Calculated properties

Task: estimate the DFT (PBEsol) result for an Y2HfO5(001) slab (Cmcm, No. 63) (10.8 Å thin film).
Answer: surface formation energy 1.38 J m⁻²

Task: estimate the DFT (PBEsol) result for Sc2Ti2Ge2N (I4/mmm, No. 139).
Answer: lowest optical phonon frequency at Γ (imaginary shown as negative) 122.8 cm^-1

Task: estimate the DFT (PBEsol) result for La2RhNiB2N2 (P-4m2).
Answer: C33 287.8 GPa, C44 71.39 GPa and Voigt-Reuss-Hill Poisson ratio ν_VRH 0.308

Q: What does DFT (PBEsol) give for a CaCu3(11-20) slab (R-3m, No. 166) (8.2 Å thin film)?
A: The surface formation energy is 1.22 J m⁻².

Task: estimate the DFT (PBEsol) result for W substituting for Co in CsCl-type CoSi (Pm-3m) (12.5% W).
Answer: mean density of states in a window of roughly ±0.4 eV centred on EF 0.696 states/eV per atom, spin polarization around the Fermi energy -5.08 %, net μ_spin per cell 0.789 Bohr magnetons and largest atomic spin magnetic moment 0.146 Bohr magnetons

Q: What does rev-vdW-DF2 give for copper gallium telluride (CuGaTe2) (P3m1, No. 156)?
A: The mean density of states in a window of roughly ±0.4 eV centred on EF is 0.305 states/eV per atom.

Q: What does r2SCAN meta-GGA give for güggenite (MgCu2O3)?
A: The unit-cell edge length a is 4.021 angstrom, the b-axis lattice constant is 9.350 angstrom and the lattice constant c is 3.179 angstrom.
Experimentally, it has a = 4, b = 9.35, c = 3.19 Å (diffraction, on the paper's own axes).

Task: estimate the r2SCAN+D3(BJ) result for Al2GaS3 (C2/m, No. 12).
Answer: mean interatomic distance between gallium and its 4 nearest neighbouring atoms 2.387 angstrom and mean interatomic distance between aluminum and its 4 nearest neighbouring atoms 2.355 angstrom

Task: estimate the HSEsol result for the (110) surface of LiCdBO3 (P-1) (13.1 Å film).
Answer: ionization potential 6.20 eV

Task: estimate the PET-OMat-S (machine-learned potential) result for RuRhCoNi2 (Cm).
Answer: bulk modulus 198 GPa

Q: What does optB86b-vdW give for HfIr2Zn (Fm-3m, No. 225)?
A: The mean density of states in a window of roughly ±0.2 eV centred on EF is 0.120 states/eV per atom.

Q: What does r2SCAN-L give for Cs2MgZnAg2S4 (C222, No. 21)?
A: The calculated band gap is 2.50 eV.

Q: What does DFT (PBEsol) give for Pd3InSn2 (Cmcm)?
A: The lowest optical phonon frequency at Γ (imaginary shown as negative) is 64.67 cm^-1.

Q: What does r2SCAN meta-GGA give for a Na dopant on a Ca site in calcium hexafluorozirconate (CaZrF6) (Cmme, No. 67) (substitution level 1/4)?
A: The unit-cell edge length a is 7.447 angstrom, the b-axis lattice constant is 10.63 angstrom, the lattice constant c is 5.185 angstrom, the average bond length at the dopant site (6 nearest neighbors) is 2.371 angstrom and the ΔV_atom/V_atom is 0.251 %.

Q: What does r2SCAN meta-GGA give for a Bi dopant on a Sn site (site 2 of 3) in ordered Sn0.3Ge0.1Si0.6 (R3m, No. 160) (substitution level 1/12)?
A: The substitution energy is 1.10 eV.

Task: estimate the r2SCAN meta-GGA result for the (100) surface of MnPtCu2 (I4/mmm) (3.7 Å film).
Answer: largest atomic spin magnetic moment 4.360 Bohr magnetons

Q: What does DFT (PBEsol) give for a Ti dopant on a vanadium site in Hf2Nb2VC5 (R3m, No. 160) (substitution level 1/4)?
A: The substitution energy is -1.07 eV.

Q: What does SCAN give for an Y dopant on an Ag site in L1₂-ordered Pt3Ag (25% Y-doped)?
A: The mean density of states in a window of roughly ±0.4 eV centred on EF is 0.759 states/eV per atom.

Task: estimate the MACE-MPA-0 (machine-learned potential) result for an ordered Ge0.5Si0.5O2(001) slab (P-42_1m, No. 113) (16.8 Å thin film).
Answer: surface formation energy 2.42 J m⁻²

Task: estimate the r2SCAN meta-GGA result for a (100) film of ZrTiAg (about 9 Å thick, with Cu for the outermost Ag) (remark: doubtful).
Answer: work function φ 3.61 eV

Q: What does r2SCAN meta-GGA give for V2IrCo2 (P4/mbm)?
A: The mean density of states in a window of roughly ±0.4 eV centred on EF is 0.883 states/eV per atom.

Task: estimate the HSE06+D3(BJ) result for a S dopant on a Se site in AgSe2NbO7 (Cmcm, No. 63) (substitution level 1/8).
Answer: substitution energy -1.11 eV

Q: What does HSE06 hybrid DFT give for the (010) surface of TaPd2 (Immm) (5.8 Å film) (remark: doubtful: it includes the strain energy of another functional's geometry)?
A: The surface formation energy is 2.63 J m⁻².

Task: estimate the HSE06 hybrid DFT result for a (010)-oriented slab of Rb2AgNbS4 (thickness ~14 Å, Te replacing the outermost S atoms).
Answer: calculated band gap 2.00 eV